Simulation summary

According to OFR2, TiMoGe (Pnma) (at 2.5 GPa) has an average DOS within approximately ±0.4 eV of the Fermi level of 0.522 states/eV per atom.

At the AM05 level, NbNi3Ge2 (P63/mmc) shows an average DOS within approximately ±0.4 eV of the Fermi level of 0.655 states/eV per atom.

According to r²SCAN, Ca2RuO4 (dicalcium ruthenate) (Cmce) (at 16 GPa) has an average DOS within approximately ±0.4 eV of the Fermi level of 0.207 states/eV per atom, a spin polarization near the Fermi level of -49.63 % and a highest spin moment of any atom of 1.422 μB. When Ca2RuO4 (S-Pbca (insulating)) at ambient pressure is measured, the ordered moment is 1.3 μB (for Ru, neutron powder diffraction).

At the GGA-PBEsol level, FePt3Ni8 (P2/m) (-3% (100) biaxial strain) shows an average DOS within approximately ±0.4 eV of the Fermi level of 1.323 states/eV per atom, a spin polarization near the Fermi level of -41.62 %, a highest spin moment of any atom of 2.842 μB and an average in-plane stress (σ_xx + σ_yy)/2 (tensile > 0) of -11.86 GPa.